DFT results

WC gives AgAlNiPt (No. 99) (remark: doubtful: it includes the strain energy of another functional's geometry) a formation enthalpy of -0.25 eV/atom. DFT (PBE) gives Ge2S3Sn (No. 164) a formation enthalpy of -0.28 eV/atom. r2SCAN meta-GGA gives KNi2Se2 (No. 139) (P = 1.5 GPa) an electronic DOS in a window of about ±0.2 eV centered on the Fermi energy of 1.103 states/eV per atom. MS2 predicts that defect chalcopyrite Ga2HgSe4 (uniaxial strain ε = -0.75% along [001]) has a reciprocal of the direction-averaged inverse hole effective mass of 0.271 m₀. PBE+D3 predicts that Cd4Hg2SSe5 (No. 156) (+1.6% isotropic strain within the (11-20) plane) has an average volume per atom of 29.0 Å3/atom. RPBE gives rock-salt InN (Fm-3m) (+2.4% biaxial strain in the (001) plane, other dimensions held) (remark: doubtful) an electronic DOS in a window of about ±0.2 eV centered on the Fermi energy of 0.051 states/eV per atom. DFT (PBEsol) gives tetragonal Cl6K2Sn a formation enthalpy of -1.53 eV/atom. When Cl6K2Sn (Fm-3m) is measured, the formation enthalpy is -1518 kJ/mol (single crystal, 298 K). r2SCAN meta-GGA predicts that D023 Al3Hf has an electronic DOS in a window of about ±0.2 eV centered on the Fermi energy of 0.263 states/eV per atom. HSE06@PBE predicts that H3ISr2 (No. 164) has a calculated energy band gap of 3.05 eV. DFT (PBE) gives B4N3P (No. 215) a lowest Γ-point phonon frequency excluding acoustic modes (imaginary reported as negative) of 481.1 1/cm, a direction-averaged optical dielectric constant of 6.101, a polarization-averaged long-wavelength refractive index of 2.470 and an optical anisotropy Δn (ne − no) of 0.000. PBE+U predicts that Cu2LiO3V (No. 58) has a magnetization M of 0.00 μ_B/atom. MACE-MPA-0 (machine-learned potential) gives F4PbSr (No. 166) (+1% isotropic strain within the (0001) plane) a strain energy per atom of 1.053 meV/atom and an average in-plane stress (σxx + σyy)/2 (tensile > 0) of 0.953 GPa. PET-OMAD-S (machine-learned potential) predicts that InP6Sc2Y3 (No. 156) has a single-crystal elastic constant C44 of 41.33 GPa, a νH of 0.287, an aggregate compressional wave velocity VP of 5.774 km/s, a polycrystalline shear wave velocity of 3.155 km/s and an elastic Debye temperature θD of 382.8 K. r2SCAN meta-GGA predicts that RuSi (No. 198) (at the lattice parameters of FeSi) (remark: without LO-TO splitting) has an ω_max(Γ) of 574 1/cm. HSE06@PBE predicts that Ge3O12Pb3W (No. 146) has a calculated energy band gap of 4.87 eV. Stillinger-Weber (force field) predicts that a sheet of Mo2SSe3 (+1% uniaxial strain along a shortest lattice vector) has a strain energy per atom of 0.939 meV/atom and a uniaxial stress (tension positive) of 0.972 N/m. HSE06@PBE predicts that CdO6Sn2Zn (No. 146) (uniaxial strain ε = +2.25% along [0001]) (remark: doubtful: the step to a band edge, which was taken from another method's bands, may not hold here) has a calculated energy band gap of 2.96 eV. r2SCAN meta-GGA predicts that HfO6Pb2Sn (No. 12) has an average electron effective mass of 0.33 m₀. PBE+D4 predicts that In2GaAlAs4 (Pmm2) (-2.4% biaxial strain in the (100) plane) (remark: doubtful: the gap is so narrow that the bands may be inverted) has an average electron effective mass of 0.04 m₀. HSE06 hybrid DFT gives Ge3Si2Sn (No. 44) ((001) plane strained biaxially by +2.4%, remaining dimensions unchanged) a calculated energy band gap of 0.83 eV. DFT (PBEsol) predicts that Cu2GaInO4 (No. 164) has a calculated energy band gap of 0.47 eV. PBE+D3 gives As2CaGaLi (No. 156) a lowest Γ-point phonon frequency excluding acoustic modes (imaginary reported as negative) of 80.09 1/cm. r2SCAN meta-GGA predicts that C2SiW (No. 156) (uniaxial strain ε = +1% along [11-20]) has an electronic DOS in a window of about ±0.2 eV centered on the Fermi energy of 0.346 states/eV per atom. DFT (PBEsol) gives Al4GaN12P7 (No. 156) an average volume per atom of 10.8 Å3/atom. DFT (PBE) gives BiLi2O6Sb (No. 83) (P = 9 GPa) an a of 5.409 angstrom, a lattice parameter c of 3.985 angstrom, a mass density of 6.276 g/cm³, an average nearest-neighbor distance ⟨dNN⟩ of 2.052 angstrom, a distance from lithium to the closest atom in its first coordination shell of 2.343 angstrom and a first-shell Li bond distance (max.) of 2.343 angstrom. DFT (PBEsol) predicts that hexagonal LiO (No. 194) (uniaxial strain ε = -0.5% along [11-20]) has an a of 3.125 angstrom, a lattice parameter c of 7.561 angstrom, a mass density of 2.390 g/cm³, an average nearest-neighbor distance ⟨dNN⟩ of 1.785 angstrom, a distance from oxygen to the closest atom in its first coordination shell of 1.531 angstrom and a first-shell O bond distance (max.) of 1.531 angstrom. As measured, unstrained LiO (P63/mmc) has a = 3.142, c = 7.65 Å (experimental geometry quoted from Föppl). As measured, unstrained LiO (hexagonal, P63/mmc) has a density of 2.31 g/cm³ (298 K). mBJ gives ilmenite-type MgO3Si (-3% isotropic strain within the (0001) plane) an average electron effective mass of 0.45 m₀. HSE06@PBE predicts that AlGaIn2N4 (No. 8) has a calculated energy band gap of 1.89 eV. DFT (PBEsol) predicts that CCaN2 (No. 166) (+1% isotropic strain within the (0001) plane) has a lattice parameter c of 14.70 angstrom, a mass density of 2.290 g/cm³, an average nearest-neighbor distance ⟨dNN⟩ of 1.541 angstrom, a distance from carbon to the closest atom in its first coordination shell of 1.235 angstrom, a first-shell C bond distance (max.) of 1.235 angstrom and a strain perpendicular to the (0001) plane of -0.539 %. Experiment gives unstrained CCaN2 (CsCl2I type, R-3m) a = 3.67, c = 14.85 Å. Experiment gives unstrained CCaN2 (trigonal, R-3m) a density of 2.29 g/cm³ (293 K). r2SCAN meta-GGA gives Si6C5Ge (P3m1) (remark: doubtful: the average over energy may be far from the value at the Fermi level itself, and can even change the other way) an electronic DOS in a window of about ±0.4 eV centered on the Fermi energy of 0.132 states/eV per atom. r2SCAN meta-GGA predicts that Ba2O6SnTi (No. 123) (+2% isotropic strain within the (110) plane) has a calculated minimum direct band gap of 3.063 eV. r2SCAN meta-GGA gives Cu a single-crystal elastic constant C44 of 91.97 GPa, a νH of 0.343, an aggregate compressional wave velocity VP of 5.107 km/s, a polycrystalline shear wave velocity of 2.497 km/s and an elastic Debye temperature θD of 370.3 K. In experiments on Cu (Fm-3m), the C44 is 75 GPa (single crystal, 300 K), the Poisson's ratio is 0.355 (polycrystal, 300 K), the longitudinal speed of sound is 4560 m/s, the transverse speed of sound is 2270 m/s (298 K, rolled) and the Debye temperature is 315 K (fcc, 298 K).